Calculated properties

Calculations on Sn4Fe8NbTa2Ti (P4/mmm) with r2SCAN meta-GGA yield a compression modulus of 151 GPa.

Calculations on KCoPO4·H2O (Pc) with r²SCAN+U yield a compression modulus of 53 GPa.

In the lab, ZnGa2Se4 (I-42m) shows a bulk modulus of 47 GPa (defect stannite, powder, 300 K, high-pressure X-ray diffraction). Calculations on defect stannite ZnGa2Se4 (I-42m) with r²SCAN+rVV10 yield a compression modulus of 50 GPa.

Calculations on MnCr2S4 (C2/m) with r2SCAN meta-GGA yield a compression modulus of 71 GPa.

Calculations on Sc2Co2Ru2SnSb (P4mm) with r2SCAN meta-GGA yield a compression modulus of 162 GPa.

With r2SCAN meta-GGA, we obtain for Ge2IrO6 (P4_2/mnm) a compression modulus of 263 GPa.

With r²SCAN+U, we obtain for PtCuO2 (I4_122) a compression modulus of 183 GPa.

Calculations on La2Rh3Ge (R-3m) with DFT (PBEsol) yield a compression modulus of 137 GPa.

With r2SCAN meta-GGA, we obtain for Zr2Os3Zn (P63/mmc) a compression modulus of 227 GPa.

With r2SCAN meta-GGA, we obtain for ZnRh4Hf10 (I4/mmm) a compression modulus of 148 GPa.

As measured, SrRuO3 (Pnma) has a bulk modulus of 171.7 GPa (polycrystal, 97% dense, ultrasonic pulse-echo). With r2SCAN meta-GGA, we obtain for cubic SRO (Pm-3m) a compression modulus of 184 GPa.

With r2SCAN meta-GGA, we obtain for Ir5Ni5Ba6Rb4O30 (R-3m) a compression modulus of 96 GPa.

With r2SCAN meta-GGA, we obtain for IrInFe2O6 (P-3m1) a compression modulus of 202 GPa.

As measured, MnS2 (hauerite, Pa-3) has a bulk modulus of 76 GPa (powder, isothermal, static compression). Calculations on manganese disulfide (P-3m1) with r²SCAN+rVV10 yield a compression modulus of 37 GPa.

Calculations on Li6Ni3Fe5CrO15 (P-1) with r²SCAN+U yield a compression modulus of 150 GPa.

With r²SCAN+rVV10, we obtain for Au2NaCs (R-3m) a compression modulus of 22 GPa.